## Ti4Nb4Re4Hg3 in I4/mmm, No. 139
r²SCAN results
cell volume per atom: 17.2 Å³ per atom

## DyRuB2 in Pnma, No. 62, neutral missing dysprosium atom, Dy-rich
PBEsol results
E_form: 4.43 eV

## Ni5Nb4O15 in P-3, No. 147, (0001) facet, slab: large
the study of adsorption in HSE06 (starting from r2SCAN's structures) results
OH adsorption energy (HSE06): 1.33 eV

## WOs3B6 in P-6m2, No. 187
r²SCAN results
modulus of rigidity (G): 231 GPa
elastic modulus: 569 GPa

## Ag2CdSiS4 in I-4, No. 82
HSE06 results
calculated energy band gap: 2.38 eV
expt.: Ag2CdSiS4 (Pmn21): band gap 2.56 eV (powder, diffuse reflectance)

## CaCu2O3 in Pmmn, No. 59
r2SCAN+U results
formation energy: -1.62 eV per atom

## MgScHfN3 in C2/m
r²SCAN results
formation energy: -1.84 eV per atom

## MgB16N16 in P2/m, No. 10
r²SCAN results
net magnetization: 0.00 μB/atom

## Na2HfTeO6 in P21/c, (100) surface
r²SCAN results
E_surf: 1.51 J m-2

## CdGe3Se4 in R-3m, No. 166
r2SCAN+rVV10 results
net magnetization: 0.00 μB/atom

## fluorite-type PbO2
r²SCAN results
cell volume per atom: 12.5 Å³ per atom
expt.: PbO2 (P42/mnm): volume 13.88 Å³/atom (diffraction)

## AuGa15As15I in Pm, No. 6
r2SCANh results
calculated energy band gap: 0.92 eV

## ZrTe2 in Fd-3m
r2SCAN+D4 results
cell volume per atom: 31.9 Å³ per atom

## CaMg7B16 in P6/mmm
r²SCAN results
formation energy: -0.17 eV per atom

## FePd7 in I4/mmm, No. 139, (114) facet
r²SCAN results
E_surf: 1.59 J m-2

## ZrGa in Cmcm, (010) surface, slab: large
r²SCAN results
r²SCAN ΔE_ads(F): -2.33 eV